Calculated properties

PBEsol predicts that Ta₃W₁₃ (Amm2, no. 38) (+2% [010] uniaxial strain, lateral dimensions fixed) has a density of electronic states g(E) within roughly 0.4 eV on either side of the Fermi level of 0.411 states/eV per atom, an E(ε) − E(0) of 8.913 meV/atom and a uniaxial stress σ (positive in tension) of 8.977 GPa.
BEEF-vdW predicts that TaNbPd₆ (P-6m2, no. 187) (under biaxial strain of -2% in the (11-20) plane) has a density of electronic states g(E) within roughly 0.2 eV on either side of the Fermi level of 0.566 states/eV per atom.
HSE06 gives Au₅InS₄ (P-1, no. 2) (with the lattice vectors of Au₅BiS₄) a theoretical Eg of 0.39 eV.
r2SCAN gives AgCdInSe₃ (Cc, no. 9) (remark: doubtful) an orientationally averaged effective hole mass (harmonic average) of 0.160 m_e.
PBEsol gives SnNiIn₂ (P3m1, no. 156) a volumetric mass density of 7.850 g/cc, a mean nearest-neighbour distance of 2.737 Å, a cell length a of 3.417 Å, a length of lattice vector c of 8.512 Å and a mean bond length between the Sn site and its 12 nearest neighbours of 3.168 Å.
Measurements on Al4C3 (R-3m) find a volume of 11.42 Å³/atom (diffraction). SevenNet-0 (machine-learned potential) predicts that rhombohedral Al₄C₃ (R-3m, no. 166) has a cell volume per atom of 11.7 Å³/atom.
PBEsol gives Na₄Y₂ScInS₈ (C2/m, no. 12) a cell volume per atom of 21.2 Å³/atom.
LDA (VWN) predicts that TaVSSe₃ (P3m1, no. 156) has a magnetic moment of 0.03 Bohr magnetons per atom.